We ran MACE-MPA-0 (machine-learned potential) on BaSrZrTiO6 (Pm) (1/1 superlattice) and found that its ΔHf is -3.30 eV/atom.
When Mg3Sn3S4Se2 (P2/c) (2 + 2 superlattice) is calculated with MACE-MPA-0 (machine-learned potential), the ΔHf is -0.83 eV/atom.
We ran rSCAN on antifluorite Na2Se (Fm-3m) (remark: doubtful: it includes the strain energy of another functional's geometry) and found that its ΔHf is -1.24 eV/atom. In the lab, it shows a formation enthalpy of -342 kJ/mol (298 K, thermochemical tables).
We ran RPBE on FeNiSeTe (P-6m2) (2 + 2 superlattice) (remark: doubtful: it includes the strain energy of another functional's geometry) and found that its ΔHf is -0.01 eV/atom.
When MnP-type PdSi (Pnma) is calculated with rVV10 (remark: doubtful: it includes the strain energy of another functional's geometry), the ΔHf is -0.40 eV/atom. As measured, it has a formation enthalpy of -54 kJ/mol.
We ran vdW-DF2 on a sheet of HfSeTe and found that its ΔHf is -1.02 eV/atom.
When MgCdTe2 (P-4m2) is calculated with rSCAN (remark: doubtful: it includes the strain energy of another functional's geometry), the ΔHf is -0.80 eV/atom.
We ran DFT (PBE) on ordered SnS0.5Se0.5 (P4/mmm) and found that its ΔHf is -0.41 eV/atom.
We ran r2SCAN meta-GGA on CaMg2Sb2 (P-3m1) and found that its ΔHf is -0.88 eV/atom.
We ran PET-OMat-S (machine-learned potential) on HfZrPd2Sn2 (P-4m2) (2 + 2 superlattice) and found that its ΔHf is -0.76 eV/atom.
We ran PBE+D3(BJ) on BaCaAl4Pb2Si2 (P3m1) (1 + 1 superlattice) (remark: doubtful: it includes the strain energy of another functional's geometry) and found that its ΔHf is -0.13 eV/atom.
We ran DFT (PBE) on Mg4SSe2Te (I-42m) and found that its ΔHf is -1.19 eV/atom.
When Na6BiP (P-6m2) (1/1 superlattice) is calculated with PET-OMat-S (machine-learned potential), the ΔHf is -0.33 eV/atom.
When SiC3 (P-4m2) is calculated with DFT (PBE), the ΔHf is 0.40 eV/atom.
When Pb2CSi (P-4m2) is calculated with DFT-LDA, the ΔHf is 1.09 eV/atom.
When MnCoPt2Pd2Ni2 (Pmmm) (2/2 superlattice) is calculated with DFT (PBEsol), the ΔHf is -0.10 eV/atom.
When CoNiCu (P3m1) is calculated with DFT (PBEsol), the ΔHf is 0.06 eV/atom.
When RuPtNi2Si4 (Pm) (1/1 superlattice) is calculated with DFT (PBE), the ΔHf is -0.57 eV/atom.
We ran DFT (PBE) on NbWSSe3 (Pmm2) (remark: doubtful: it includes the strain energy of another functional's geometry) and found that its ΔHf is -0.75 eV/atom.
When La4BiSbO4 (P4/mmm) (1 + 1 superlattice) is calculated with MACE-MPA-0 (machine-learned potential), the ΔHf is -2.83 eV/atom.
We ran DFT (PBE) on ordered Sc0.5Ga0.5N (C2/m) (remark: doubtful: it includes the strain energy of another functional's geometry) and found that its ΔHf is -0.91 eV/atom.
We ran r2SCAN meta-GGA on Ag2TaNbO6 (R-3) (1/1 superlattice) and found that its ΔHf is -2.19 eV/atom.
When HfTiTa2Nb2C6 (P3m1) (2/2 superlattice) is calculated with DFT (PBE) (remark: doubtful: it includes the strain energy of another functional's geometry), the ΔHf is -0.78 eV/atom.
We ran DFT (PBE) on WGe2 (I4/mmm) and found that its ΔHf is 0.07 eV/atom.
We ran PET-OMAD-S+D3(BJ) (machine-learned potential) on AlSb (F-43m) and found that its ΔHf is -0.03 eV/atom. Experimentally, it has a formation enthalpy of -50.2 kJ/mol (cubic, 298 K).
When W3Re (P2/m) is calculated with DFT (PBEsol), the ΔHf is 0.06 eV/atom.
When Sn4S3Se4Te (P3m1) is calculated with DFT-LDA (remark: doubtful: it includes the strain energy of another functional's geometry), the ΔHf is -0.34 eV/atom.
We ran DFT-LDA on Sn2Pb2S2SeTe (Pm) (2/2 superlattice) (remark: doubtful: it includes the strain energy of another functional's geometry) and found that its ΔHf is -0.44 eV/atom.
When TiRuNiAl (P4mm) is calculated with PET-OMat-S (machine-learned potential), the ΔHf is -0.66 eV/atom.
We ran r2SCAN meta-GGA on a freestanding sheet of Ge2SbScSe5 (remark: doubtful: it includes the strain energy of another functional's geometry) and found that its ΔHf is -0.65 eV/atom.
When In2GaP2As (Imm2) is calculated with PET-MAD-S 1.6 (machine-learned potential), the ΔHf is -0.41 eV/atom.
When MoWGe2Si2 (P4mm) (1/1 superlattice) is calculated with TPSS (remark: doubtful: it includes the strain energy of another functional's geometry), the ΔHf is -0.28 eV/atom.